Simulation summary

| Crystal | Symmetry | Case | Theory | Remark | Result | lab value |
|---|---|---|---|---|---|---|
| trigonal ordered InSe₀.₆₂₅S₀.₃₇₅ | P3m1 | sheared by +0.75% between the [11̄00] and [112̄0] axes | PBE+D3(BJ) | - | calculated bandgap 0.45 eV | - |
| monoclinic Zr₂Ni₃O₈ | C2/c | - | PBE+U | - | largest on-site spin moment 1.660 μB | - |
| body-centered cubic Mo | - | - | DFT (r2SCAN) | - | C44 101.8 GPa; Poisson's ratio (Voigt–Reuss–Hill average) 0.305; polycrystalline longitudinal sound velocity 6.557 km/s; transverse elastic wave velocity in the polycrystal 3.475 km/s; elastic Debye temperature θ_D 461.7 K | C44 = 110 GPa (single crystal, 293 K, ultrasonic), Poisson's ratio = 0.3 (bcc, polycrystal, from sound speeds), longitudinal speed of sound = 6475 m/s (293 K), transverse speed of sound = 3350 m/s, or 3.35 km/s (bcc), Debye temperature = 460 K (calorimetric, natural isotopic composition) |
| orthorhombic Al₃P₂As | Imm2 | with the lattice vectors of Ga₃P₂As | DFT-PBE | doubtful | electron effective mass 0.32 mₑ | - |
| wurtzite MgTe | - | uniaxial strain ∥ [11̄00]: +3% | GW (G0W0@PBE) | - | calculated bandgap 3.62 eV | unstrained MgTe (β, wurtzite, P63mc): band gap = 3.49 eV (direct) |
| monoclinic Zn₄S₃O | Cm | +1.2% (010) biaxial strain | DFT-PBEsol | - | m_h* (harmonic average over directions) 0.355 mₑ; strain energy 2.156 meV atom⁻¹; average in-plane normal stress (+ tensile, − compressive) 1.732 GPa | - |
| tetragonal ZrTaC₂ | P4/mmm | - | DFT-PBEsol | - | formation energy per atom -0.82 eV atom⁻¹ | - |
| orthorhombic MnFe₂CoNi₈ | Pmm2 | +1.6% biaxial strain in (010), no Poisson relaxation | DFT-PBE | - | mean nearest-neighbour distance 2.514 Å; shortest Co nearest-neighbour distance 2.488 Å; longest center-to-vertex distance in the Co coordination polyhedron 2.583 Å | - |
| orthorhombic Ca₂RuO₄ | Cmce | - | rSCAN | - | magnetic moment per atom 0.29 μ_B/atom | - |
| trigonal Se | P3₁21 | - | DFT-PBEsol | - | m_h* (harmonic average over directions) 0.207 mₑ; shear modulus (VRH average) 19.63 GPa; Hill-averaged Young's modulus 48.06 GPa; C11 36.97 GPa; C12 10.43 GPa | hole mass = 1.4 m_e (trigonal, density-of-states), shear modulus = 6.6 GPa (trigonal gray, polycrystal), Young's modulus = 24 GPa, C11 = 19.8 GPa (single crystal), C12 = 7.1 GPa (hexagonal, single crystal, 300 K) |
| L21 Co₂MnSb | - | - | DFT (LDA) | - | largest on-site spin moment 3.190 μB; Poisson's ratio (Voigt–Reuss–Hill average) 0.400; polycrystalline longitudinal sound velocity 5.119 km/s; transverse elastic wave velocity in the polycrystal 2.093 km/s; elastic Debye temperature θ_D 303.6 K | - |
| rhombohedral TaTi₄C₅ | R3̄m | uniaxial strain ∥ [0001]: +3% | DFT-PBEsol | - | N(E) within ~0.2 eV of E_F 0.237 states/eV per atom; strain energy 12.73 meV atom⁻¹; axial stress under uniaxial loading (tensile positive) 13.53 GPa | - |
| tetragonal HfNbCr₂Mo₄ | P4/mmm | uniaxial strain ∥ [001]: +2% | DFT (r2SCAN) | - | strain energy 5.225 meV atom⁻¹; axial stress under uniaxial loading (tensile positive) 5.582 GPa | - |
| orthorhombic PbSnSTe | Pmmn | uniaxial strain ∥ [001]: +2.4%, transverse dimensions constant | DFT-PBE | - | mean nearest-neighbour distance 2.999 Å; shortest S nearest-neighbour distance 2.863 Å | - |
| monoclinic Pt₂Pd₂GeSi₃ | Pm | uniaxial strain ∥ [001]: +3%, transverse dimensions constant | DFT-PBEsol | - | N(E) within ~0.4 eV of E_F 0.281 states/eV per atom; strain energy 10.33 meV atom⁻¹; axial stress under uniaxial loading (tensile positive) 7.130 GPa | - |
| cubic Sc₄MnRu₆Ge₆ | Im3̄m | - | DFT-PBE | - | cell length a 8.164 Å | - |
| monoclinic LuScSi₂O₇ | C2 | - | vdW-DF-cx | - | V/N 12.0 A^3/atom | - |
| TiTeSe | P3m1 | on the lattice of PdTeSe | DFT (LDA) | doubtful | N(E) within ~0.2 eV of E_F 0.583 states/eV per atom | - |
| monoclinic MnNbSi₂ | P2₁ | uniaxial strain ∥ [010]: -0.8% | DFT-PBEsol | - | N(E) within ~0.2 eV of E_F 0.655 states/eV per atom; electron spin polarization in an energy window around E_F 0.41 %; largest on-site spin moment 1.091 μB; strain energy 0.746 meV atom⁻¹; axial stress under uniaxial loading (tensile positive) -2.278 GPa | - |
| tetragonal CsPbI₃ | I4/mcm | uniaxial strain ∥ [100]: +3.6% | SevenNet-l3i5 (machine-learned potential) | - | V/N 51.3 A^3/atom | unstrained CsPbI3 (Pnma): volume = 44.39 Å³/atom (293 K, diffraction) |
| hexagonal Ti₆InSb | P6̄m2 | at p = 7.5 GPa | DFT-PBE | - | N(E) within ~0.2 eV of E_F 1.045 states/eV per atom | - |
| cubic K₂LuAgI₆ | Fm3̄m | - | DFT-PBE | - | calculated bandgap 2.11 eV | - |
| rhombohedral CdMnO₂ | R3̄m | +0.75% (0001) biaxial strain | DFT-PBE | not the ground state; doubtful | N(E) within ~0.2 eV of E_F 0.153 states/eV per atom; electron spin polarization in an energy window around E_F 84.53 % | - |
| monoclinic Pd₂Ni₂GeSi₃ | Pm | - | DFT-PBE | - | cell length a 5.476 Å; lattice parameter b 3.445 Å; unit-cell edge length c 5.964 Å; crystallographic density D_x 7.189 g/cm^3; mean nearest-neighbour distance 2.358 Å; β angle of the conventional unit cell 90.43 degrees | - |
| orthorhombic ScNbO₄ | Cmmm | - | DFT-PBE | - | cell length a 6.693 Å; lattice parameter b 6.906 Å; unit-cell edge length c 3.129 Å; crystallographic density D_x 4.635 g/cm^3; mean nearest-neighbour distance 2.004 Å | - |
| monoclinic LaScTa₂O₈ | Cm | uniaxial strain ∥ [100]: -2% | BLYP | doubtful | m_h* (harmonic average over directions) 3.594 mₑ | - |
| hexagonal LaFeNi₄ | P6̄m2 | - | RPBE | - | N(E) within ~0.2 eV of E_F 0.968 states/eV per atom; electron spin polarization in an energy window around E_F -59.55 %; largest on-site spin moment 2.595 μB | LaFeNi4 (alloy, P6/mmm): ordered moment = 2.11 μB (for Fe, 20 K, neutron powder diffraction) |
| orthorhombic Ga₅PAs₂Sb₂ | Imm2 | - | DFT-PBE | - | calculated bandgap 0.00 eV | - |
| trigonal MnTiPSb | P3m1 | at p = 2 GPa | DFT-PBE | - | N(E) within ~0.2 eV of E_F 0.640 states/eV per atom; ⟨v_F⟩ 2.590 10⁵ m/s; electron spin polarization in an energy window around E_F -35.91 %; largest on-site spin moment 2.423 μB | - |
| trigonal ordered W₀.₅Mo₀.₅N | P3m1 | - | DFT (r2SCAN) | - | N(E) within ~0.2 eV of E_F 0.323 states/eV per atom | - |
| tetragonal GeSb₂Se₂Te₂ | I4̄m2 | at p = 1 GPa | DFT (LDA) | - | V/N 26.6 A^3/atom | - |
| tetragonal SrCaZrTiO₆ | I4̄ | uniaxial strain ∥ [100]: +2% | rev-vdW-DF2 | - | calculated bandgap 2.87 eV | - |